Simulation summary

[rMS-RPBEl] HfZrZnIn in I4/mmm: average volume per atom = 19.8 A^3/atom
[PET-OMat-S (machine-learned potential)] Fe6SnSi in P4/mmm: average volume per atom = 12.2 A^3/atom
[r2SCAN] ordered GaP0.4Sb0.6 in R3m: average volume per atom = 25.3 A^3/atom
[PET-MAD-S 1.6 (machine-learned potential)] La2Rh in R-3m, -0.8% biaxial strain in the (0001) plane: average volume per atom = 31.2 A^3/atom
[r2SCAN] CaYCuGa in F-43m: average volume per atom = 22.3 A^3/atom
[MS-B86bl] wurtzite GaP in P63mc, +0.5% biaxial strain in the (11-20) plane: average volume per atom = 20.8 A^3/atom [observed: unstrained GaP (F-43m): volume 20.24 Å³/atom (diffraction)]
[PET-MAD-S 1.6 (machine-learned potential)] GaBNP in P3m1, at 2 GPa: average volume per atom = 11.6 A^3/atom
[CHGNet 0.3.0 (machine-learned potential)] Cs3Ag2Cl2Br3 in I4/mmm, -2% uniaxial strain along [110]: average volume per atom = 38.6 A^3/atom